Within PBEsol, collapsed tetragonal CaFe2As2 (I4/mmm) is found to have a mean atomic volume of 16 A^3/atom.
Mn2IrAu (P4/mmm) was studied in MACE-MPA-0 (machine-learned potential) (remark: not the ground state), where its mean atomic volume equals 15 A^3/atom.
rock-salt AgCl (Fm-3m) was studied in vdW-DF-cx, where its mean atomic volume equals 21 A^3/atom. As measured, AgCl (Fm-3m) has a volume of 21.33 Å³/atom (diffraction).
Au4CoCuSn2 (I4mm) was studied in LDA, where its mean atomic volume equals 17 A^3/atom.
NiAs-type PtBi was studied in PBEsol, where its mean atomic volume equals 23 A^3/atom. In the lab, PtBi (P63/mmc) shows a volume of 22.13 Å³/atom (diffraction).
Within PBEsol, Mo8MnCoPt2Ni4 (I4/mmm) is found to have a mean atomic volume of 13 A^3/atom.
Within PET-OMAD-S (machine-learned potential), Ga3AlAs2N2 (Pm) is found to have a mean atomic volume of 16 A^3/atom.
MgZnSe2 (P63mc) was studied in PBEsol, where its mean atomic volume equals 24 A^3/atom.